{"compound": "zinc-blende boron phosphide", "space_group": "F-43m, no. 216", "method": "PET-MAD-S 1.6 (machine-learned potential)", "E_form [eV per atom]": -0.50, "experiment": "formation enthalpy = -0.598 eV per atom (give or take 0.024, from β-rhombohedral boron and white phosphorus, at 298 K, by fluorine combustion calorimetry)"}